Calculated properties

According to DFT (LDA), O12P3RbTi2 (space group #167) has a bulk modulus of 129 GPa. When O12P3RbTi2 (R-3c) is measured, the bulk modulus is 104 GPa (R-3c, single crystal, high-pressure single-crystal XRD).
At the DFT-PBE level, HoO4P (space group #141) shows a highest phonon at Γ with LO-TO splitting of 1139 cm⁻¹.
At the optB88-vdW level, theta-CFe3 shows a lattice constant a of 5.015 Å, a lattice constant b of 6.716 Å and a lattice constant c of 4.477 Å. When it is measured, a = 5.084, b = 6.759, c = 4.518 Å (340 K, diffraction, on the paper's own axes).
At the revPBE+D3 level, Tl-2212 (Ba2CaCu2O8Tl2) shows a net magnetic moment of 0.00 μB/atom.
According to DD-r2SCANH with spin-orbit coupling, LuN (space group #225) (on the r2SCAN structure) has a theoretical least direct gap of 1.38 eV. Experimentally, it has a smallest direct gap of 1.6 eV (optical interband edge).
According to r2SCANh, AgGaTe2 (space group I-42d) has a lattice constant a of 6.361 Å and a lattice constant c of 12.084 Å. In the lab, it shows a = 6.301, c = 11.96 Å (chalcopyrite, 298 K).
At the revTPSS level, CInZr2 MAX phase shows a bulk modulus of 128 GPa. Measurements on it find a bulk modulus of 127 GPa (211 MAX phase, hexagonal, powder, high-pressure XRD in DAC).
According to optB88-vdW, L12 Pd3Sn (space group Pm-3m) has a formation energy of -0.48 eV/atom.